First-principles data

Calculations on Ga2Al2P3Bi (P3m1) with PET-OMAD-S (machine-learned potential) yield a Voigt–Reuss–Hill shear modulus of 29.95 GPa, an aggregate Young's modulus Y (VRH) of 78.32 GPa, a C$_{11}$ of 107.5 GPa, a C$_{12}$ of 55.44 GPa, a C$_{13}$ of 37.55 GPa and a C$_{33}$ of 133.9 GPa.
With r2SCAN meta-GGA, we obtain for Li2MgI4 (Cmmm) (remark: doubtful: two programs disagree under PBEsol; without LO-TO splitting) a highest-frequency Γ mode without LO–TO splitting of 290 cm⁻¹.
Calculations on Ti5MoCo4 (P4/mmm) with rMS-RPBEl yield a DOS within ~0.2 eV of E$_F$ of 1.002 states/eV per atom.
With DFT (PBEsol), we obtain for monoclinic Cd$_3$ZnSe$_3$Te (Cm) an atomic volume of 28.0 Å³/atom.
With DFT (PBEsol), we obtain for tetragonal In$_4$SbPBi$_2$ (I$\bar{4}$) (under biaxial strain of +2% in the (001) plane) an atomic volume of 34.0 Å³/atom.
Calculations on LiRuGa2 (Fm-3m) with MS2 yield an atomic volume of 13.5 Å³/atom. In experiments on it, the volume is 14.03 Å³/atom (diffraction).
Calculations on orthorhombic TiMo$_6$Ga (Amm2) with PET-OMat-S (machine-learned potential) yield a formation energy of -0.07 eV/atom.
With MS0, we obtain for orthorhombic B$_6$N$_5$As (Pmm2) a DOS within ~0.4 eV of E$_F$ of 0.023 states/eV per atom.